At the DFT-HSE06 level, Al2SnSe in I-42d (+3% biaxial strain in the (110) plane, other dimensions held) shows a theoretical smallest direct gap of 1.255 eV.
According to RS-DDH, tetragonal aluminum nitride (AlN) in P42/mnm has a theoretical smallest direct gap of 5.785 eV. In experiments on AlN (F-43m), the smallest direct gap is 5.93 eV (film, spectroscopic ellipsometry).
According to vdW-DF, SrPdO3 in C2/m (on the lattice of BaPdO3) has a theoretical smallest direct gap of 1.387 eV.
According to evGW0@r²SCAN, K2Na2SnO4 in C2/m (on the lattice of K2Na2PbO4) has a theoretical smallest direct gap of 2.886 eV.
At the DFT (LDA) level, monoclinic SnGeHgO2Cl2 in Cm shows a theoretical smallest direct gap of 2.231 eV.
At the DFT-HSE06 level, LuTaO4 in Cmcm shows a theoretical smallest direct gap of 6.077 eV.
According to DFT-HSE06, tetragonal AgBiOTe in P4/nmm ([001]–[110] shear strain: +0.75%) has a theoretical smallest direct gap of 0.947 eV, an energy relative to the unstrained cell of 0.069 meV/atom and a shear stress of 0.160 GPa.
According to HSE12s+SOC, Ba3SnS4 in Pmm2 (at 2 GPa) has a theoretical smallest direct gap of 1.093 eV.
According to SG4, rhombohedral Ag2PtF6 in R-3 has a theoretical smallest direct gap of 2.294 eV.
At the DFT-PBEsol level, rhombohedral InAl7As5P3 in R3m shows a theoretical smallest direct gap of 1.218 eV.
According to DFT-HSE06, cubic KSrIrH6 in F-43m has a theoretical smallest direct gap of 4.597 eV.
According to evGW0@r²SCAN, tetragonal PbFe2S4 in I4/m has a theoretical smallest direct gap of 1.963 eV.